Simulation summary

compound	symmetry	case	theory	remark	result	experiment
Zn2In2S5	-	2D form, +2% biaxial strain in its plane	GGA-PBE	doubtful	work function 4.0 eV	-
AgNaSe	Pnma	-	PET-OMat-S (machine-learned potential)	-	average volume per atom 22 Å³/atom	-
rhombohedral Pd3Zn	R-3m, #166	-	GGA-PBEsol	-	average DOS within approximately ±0.2 eV of the Fermi level 0.757 states/eV per atom; average Fermi velocity 4.149 10⁵ m/s	-
monoclinic Mg3Zn3Al4N8	C2, #5	-	GGA-PBEsol	doubtful	mh* (harmonic average over directions) 1.153 m₀	-
VNbSiN	R3m	at 1.5 GPa	DFT-LDA	-	average DOS within approximately ±0.2 eV of the Fermi level 0.908 states/eV per atom; average Fermi velocity 3.091 10⁵ m/s	-
WO3	Pm-3m	+0.8% biaxial strain in the (110) plane	PBE+rVV10L	without LO-TO splitting	top zone-centre optical mode 571 cm-1	-
hexagonal B2NP	P-6m2, #187	-	GFN1-xTB (tight binding)	doubtful: it relaxed to a cell whose proportions differ from the given one's by over 8%	min. optical phonon freq. at Γ (imag. as negative) -473.9 cm-1	-
rhombohedral sodium yttrium sulfide (NaYS2)	R-3m, #166	-	GGA-PBEsol	-	average volume per atom 22 Å³/atom	volume 22.49 Å³/atom (302 K, diffraction)
cubic zinc monosulfide	-	-	GGA-PBE	-	computed direct gap Eg,dir 2.019 eV	band gap 3.6 eV (β, 0 K)
cubic CuInIr4O8	F-43m, #216	-1.2% uniaxial strain along [110]	DFT-LDA	-	average DOS within approximately ±0.4 eV of the Fermi level 0.327 states/eV per atom	-
cubic Ta4GaTe4Se4	F-43m, #216	-	r2SCAN meta-GGA	-	lattice parameter a 10.96 Å; crystal density 8.162 g/cm^3; mean distance to the closest neighbouring atom 2.560 Å	a = 10.842 Å (295 K, diffraction)
orthorhombic HfZrNb2N4	Pmm2, #25	+1% biaxial strain in the (001) plane	r2SCAN meta-GGA	-	average DOS within approximately ±0.2 eV of the Fermi level 0.419 states/eV per atom; elastic strain energy 4.189 meV per atom; average in-plane stress (tensile positive) 6.098 GPa	-
Ag2ZnO2	P21/c	on the lattice of Na2ZnO2	HSE06 hybrid DFT	-	computed direct gap Eg,dir 0.368 eV	-
trigonal Mo2RuCo	P3m1, #156	-	LAK	-	magnetic moment per atom 0.4 μB/atom	-
orthorhombic HfNbO4	Pmmn, #59	-	GGA-PBE	-	heat of formation -2.8 eV per atom	-
rhombohedral ordered Hf0.2Zr0.8N	R-3m, #166	+3% uniaxial strain along [0001]	GGA-PBE	-	computed E_gap 0.0 eV	-
MgZnSi2O6	R3	-	SevenNet-0+D3(BJ) (machine-learned potential)	-	average volume per atom 9 Å³/atom	-
Ga2Sb3P3As2	Imm2	-	GGA-PBE	-	heat of formation 0.0 eV per atom	-
Ba2ScNbO6	Pmm2	+1.2% biaxial strain in the (010) plane	GGA-PBEsol	doubtful	electron effective mass m* 1.00 m₀	-
rhombohedral MgZn5O6	R3, #146	-	MACE-MPA-0 (machine-learned potential)	-	modulus of rigidity (Hill average) 40.76 GPa; polycrystalline Young's modulus (Hill) 110.6 GPa; C11 188.7 GPa; C12 109.0 GPa; C13 92.27 GPa; C33 194.7 GPa	-
orthorhombic GeHf2O6	C222, #21	-	MACE-MPA-0 (machine-learned potential)	without LO-TO splitting	top zone-centre optical mode 894 cm-1	-
rhombohedral MgBi2HfO6	R3, #146	-	HSE03	-	computed direct gap Eg,dir 4.155 eV	-
triclinic ordered ZnTe0.75S0.25	P1, #1	-	Stillinger-Weber (force field)	-	average volume per atom 26 Å³/atom	-
TiSTe	-	2D form	PBE+SOC	-	work function 5.1 eV	-